First-principles data

DFT (PBE) predicts that fcc nickel has a density of states within about 0.2 eV of the Fermi level of 1.696 states/eV per atom, a mean Fermi velocity of 2.758 10⁵ m/s, a spin polarisation near the Fermi level of -79.49 % and a largest spin moment on one atom of 0.627 μB. In experiments on it, the ordered moment is 0.6 μB (for Ni, reduced to saturation at 0 K).
DFT (PBEsol) gives Ga<sub>3</sub>AlAs<sub>4</sub> in Cm (-0.5% biaxial strain in the (001) plane) a volume of 22.6 Å³ per atom.
MACE-MPA-0 (machine-learned potential) gives HfZrGe<sub>2</sub>O<sub>8</sub> in I-4 (-1.5% uniaxial strain along [110], other dimensions held) an energy relative to the unstrained cell of 2.940 meV/atom and a uniaxial stress, positive in tension of -5.817 GPa.
DFT (PBEsol) predicts that HfNb<sub>2</sub>N<sub>3</sub> in P-3m1 has a formation energy of -1.43 eV per atom.
DFT (PBEsol) predicts that TiSnSi<sub>2</sub>O<sub>8</sub> in Pmmm has a volume of 9.6 Å³ per atom.
revPBE gives FeCoNi<sub>2</sub> in F-43m a net magnetic moment of 1.43 μB per atom.
DFT (r2SCAN) gives Sr<sub>2</sub>HgB<sub>2</sub>O<sub>6</sub> in R-3m (-3% biaxial strain in the (0001) plane) (remark: doubtful) a hole mass (harmonic mean over directions) of 1.224 m_e.
DFT (PBEsol) gives BaSrIrO<sub>4</sub> in I4mm (+1.6% biaxial strain in the (001) plane) a strain normal to the (001) plane of -0.877 %.
DFT (PBE) predicts that SnGeN<sub>2</sub> in R-3m has a lowest optical phonon at the zone centre (negative if imaginary) of -160.3 cm⁻¹.
DFT (PBE) predicts that HfFeP in Pnma has a lattice constant a of 6.238 Å, a lattice constant b of 3.730 Å and a lattice constant c of 7.023 Å. When HfFeP (Pnma) is measured, a = 6.247, b = 3.718, c = 7.137 Å (on the paper's own axes).
DFT (PBEsol) gives NbSF<sub>2</sub> in P4/mmm (-4.5% biaxial strain in the (001) plane) a strain normal to the (001) plane of 0.547 %.
MACE-MPA-0 (machine-learned potential) predicts that NaLiTa<sub>2</sub>O<sub>6</sub> in R3 has an elastic constant C44 of 65.39 GPa, a Poisson's ratio (Hill average) of 0.222, a longitudinal speed of sound in a polycrystal of 5.348 km/s, a transverse speed of sound in a polycrystal of 3.197 km/s and an elastic Debye temperature of 463.8 K.
DFT (PBEsol) predicts that CuRh<sub>2</sub>N<sub>2</sub>Cl<sub>2</sub> in R3m (+2.25% biaxial strain in the (11-20) plane) has a lattice constant a of 6.279 Å, a lattice constant c of 17.63 Å, a density of 6.230 g/cm³, a mean distance to the nearest neighbour of 2.073 Å, a shortest distance from Cl to its first shell of neighbours of 2.277 Å and a strain normal to the (11-20) plane of -1.998 %.
DFT-LDA gives W3Ta3PtAg in Pmmm a formation energy of 0.05 eV per atom.
HSE06@PBE gives K2NiF4-type barium orthoplumbate (at 15 GPa) a computed band gap of 2.76 eV. Measurements on Ba2PbO4 (tetragonal, I4/mmm) at ambient pressure find a band gap of 1.7 eV (powder).
RPBE gives Mg<sub>3</sub>ZnS<sub>4</sub> in Pm-3m (-0.75% biaxial strain in the (001) plane) (remark: without LO-TO splitting) a highest zone-center phonon frequency of 300 cm⁻¹.
DFT (PBEsol) predicts that NbWGe<sub>2</sub>Si<sub>2</sub> in Cm (+1% biaxial strain in the (001) plane) has a longest distance from Nb to its first shell of neighbours of 2.799 Å and a strain normal to the (001) plane of -0.640 %.
DFT (PBEsol) gives Bi3Sb5 in R3m an elastic constant C44 of 26.88 GPa, a Poisson's ratio (Hill average) of 0.266, a longitudinal speed of sound in a polycrystal of 3.045 km/s, a transverse speed of sound in a polycrystal of 1.718 km/s and an elastic Debye temperature of 179.5 K.
LAK predicts that CdHgSSe in R3m (+1.6% uniaxial strain along [0001]) has an energy relative to the unstrained cell of 1.440 meV/atom and a uniaxial stress, positive in tension of 1.068 GPa.
DFT (r2SCAN) predicts that SrCaNbZrO<sub>6</sub> in F-43m has a volume of 13.5 Å³ per atom.
DFT (PBEsol) gives y-yttrium disilicate (+2% uniaxial strain along [100]) a hole mass (harmonic mean over directions) of 4.348 m_e, an energy relative to the unstrained cell of 1.652 meV/atom and a uniaxial stress, positive in tension of 2.179 GPa.
DFT (PBEsol) predicts that MgHg<sub>3</sub>O<sub>4</sub> in Pm has a formation energy of -0.83 eV per atom.
PBE+D3(BJ) predicts that antimony trisulfide in R-3m has a bulk modulus of 38 GPa. Measurements on Sb2S3 (Pnma) find a bulk modulus of 26.9 GPa (pressure-volume equation of state).
PBE+D3 gives CsCl-type indium monotelluride a volume of 28.6 Å³ per atom. As measured, InTe (Fm-3m) has a volume of 29.22 Å³/atom (diffraction).